## Ca3Bi2O (Cmcm)
r2SCAN+rVV10 results
minimum ħω_p over polarizations: 0.11 eV
ratio of the second-largest to the largest principal plasma energy: 0.76
total solar absorptance of a smooth, flat surface: 46 %
luminous transmittance in daylight (10 nm film): 80 %
−ε_1/ε_2 at 633 nm: 0.00
R(633 nm): 42 %

## MgHg2O3 (Cmc21)
r²SCAN results
density ρ: 8.51 g cm⁻³
decomposition energy (negative if stable): 156 meV/atom
cohesive energy (E_coh): 2.95 eV/atom

## HgIn4P4S (R3m)
r²SCAN results
highest principal lattice thermal conductivity (LTC) at 300 K from an r2SCAN phonon BTE calculation: 5.98 W m-1 K-1

## monoclinic Sr2CaWO6(011) slab
r²SCAN results
remark: perhaps lowered by a distortion
surface energy γ: 1.2 J m-2

## K2SiAs2 (Ibam), carriers: holes, per-atom: 0.1
r²SCAN results
r2SCAN T_c for p-type doping of 0.1 holes per atom: 0.0 K
anisotropic T_c at a doping of 0.1 holes per atom (r2SCAN): 0.0 K
λ (r2SCAN, 0.1 holes/atom): 0.080
ω_log (r2SCAN, 0.1 holes/atom): 16.4 meV

## sillenite-type Bi12O16(PO4)
r²SCAN results
net spin moment: 0.0 μB/atom

## Fe3Co7 (P4/mmm)
r2SCAN+rVV10 results
net spin moment: 2.2 μB/atom

## Chevrel-phase Mo3Se4
r²SCAN results
spectral width of the hyperbolic region: 0.00 eV
chroma in the L*a*b* color space: 4
color coordinate L*: 68.5
a* (redness/greenness): 3
b* value: 2
minimum ħω_p over polarizations: 0.67 eV

## PtIn6Ge2O9 (Fm-3m), donors: 10, acceptors: 10, bias: 0.3, permittivity: 8.38
Kwant, on bands from HSE06 with spin-orbit coupling results
remark: or more, for an indirect gap, without phonons, with a chosen permittivity of 8.38
zero-bias specific tunnel resistance: 5 log₁₀ of Ω cm²

## Zr4Co7Si6 (Im-3m)
r²SCAN results
V/N: 13 A^3/atom

## HfZr5N6 (C2/m)
anisotropic Eliashberg theory in r2SCAN results
anisotropic Eliashberg T_c (r2SCAN): 13.1 K

## KTaB2O6 (Pmn21)
HSE results
calculated smallest valence-to-conduction band separation at the same k-point: 5.55 eV
calculated E_g^SOC: 5.22 eV
density ρ: 4.09 g cm⁻³
decomposition energy (negative if stable): -1 meV/atom

## Mg2HgCdSe4 (I-42m), gap: HSE06, wavelength: 589, thickness: 500
r2SCAN with spin-orbit coupling, by independent particles and with the shift to HSE06's gap results
polarization-dependent absorption edge shift including spin-orbit effects: 0.10 eV
α_SOC(589 nm): 2.38 per μm
upper limit of solar power conversion efficiency (PCE) for a 500 nm film with SOC included: 22.8 %
independent-particle electronic dielectric constant ε_∞ with SOC: 5.71

## rocksalt hafnium mononitride (Fm-3m)
r²SCAN results
V/N: 12 A^3/atom
expt.: volume = 11.53 Å³/atom (diffraction)

## Hg3BeTe4 (I-42m), temperature: 600, bands: hse06, carriers: holes, doping: 19
r2SCAN's bands fitted to HSE06's (with spin-orbit coupling) results
band-gap energy of the bands employed, from HSE06 with spin-orbit coupling (SOC): 0.60 eV

## Th3N4 (thorium(IV) nitride) (R-3m)
an independent-particle absorption spectrum (r2SCAN, shifted to HSE06's gap) results
calculated blueshift of the optical absorption onset from the electronic band gap: 0.74 eV
birefringence at 589 nm: 0.094
refractive index n (λ = 589 nm): 2.88

## NaLiGa2Si4O12 (C2)
r²SCAN results
V/N: 10 A^3/atom

## CaRhBi2 (Cmcm)
r²SCAN results
spectral width of the hyperbolic region: 0.00 eV
chroma in the L*a*b* color space: 8
color coordinate L*: 75
a* (redness/greenness): 1
b* value: 7
minimum ħω_p over polarizations: 2.33 eV

## CaMg4Au2 (P42/mnm), (310) surface
r²SCAN results
surface energy γ: 0.9 J m-2

## YWB4 (Pbam)
derived from AMSET without the carriers' screening of phonons (r2SCAN's bands fitted to HSE06's, with spin-orbit coupling), and from the phonons' Boltzmann equation (r2SCAN) results
dimensionless figure of merit at 900 K, optimized over hole concentration, with the phonon thermal conductivity scaled from 300 K: 0.384

## chalcopyrite AGSe
TASK results
TASK-calculated energy separation between the lowest direct gap and the fundamental gap: 0.00 eV

## LiCrP2O7 (lithium chromium pyrophosphate) (P21)
r²SCAN results
energy separation from the first inflection point to the first maximum: 4.5 eV

## MgInGaTe4 (I-4)
r²SCAN results
formation energy per atom: -0.6 eV/atom

## K3Ta(O2)4 (potassium tetraperoxotantalate) (I-42m), (310) surface
r²SCAN results
remark: may be polar
surface energy γ: 0.5 J m-2

## La3O3Se (R-3)
r2SCAN+rVV10 results
formation energy per atom: -3.3 eV/atom

## Zn2TiON2 (Cmc21)
r²SCAN results
K_0: 131 GPa

## AuCu3-type USn3(221) slab
r²SCAN results
work function: 3.9 eV

## Sc4NiPt2 (I4/mmm)
GGA-PBEsol results
formation energy per atom: -0.8 eV/atom

## Th2In(111) slab (I4/mcm)
r²SCAN results
work function: 3.5 eV

## PaSc3Pd12 (P4/mmm)
Eliashberg theory (on r2SCAN's linear response, with PBEsol's spin-orbit correction) results
linear specific heat coefficient γ_el (r2SCAN, incl. any SOC correction): 11.35 mJ/(mol K²)
anisotropic Migdal–Eliashberg critical temperature T_c (r²SCAN, SOC-corrected where applicable): 0.0 K
electron-phonon interaction constant λ: 0.10
T_c (isotropic Migdal–Eliashberg): 0.0 K
λ × mean-squared phonon energy from r2SCAN (SOC correction included, if any): 40 meV²
logarithmic average phonon frequency ω_log in r2SCAN, including any spin-orbit correction: 17.9 meV

## AgSnSe2 (silver tin diselenide) (I41/amd)
r2SCAN+rVV10 results
formation energy per atom: -0.3 eV/atom
expt.: AgSnSe2 (Fm-3m): formation enthalpy = -145 kJ/mol (298 K, EMF)

## Y2FeCrO6 (P21/c)
r²SCAN results
decomposition energy (negative if stable): 3 meV/atom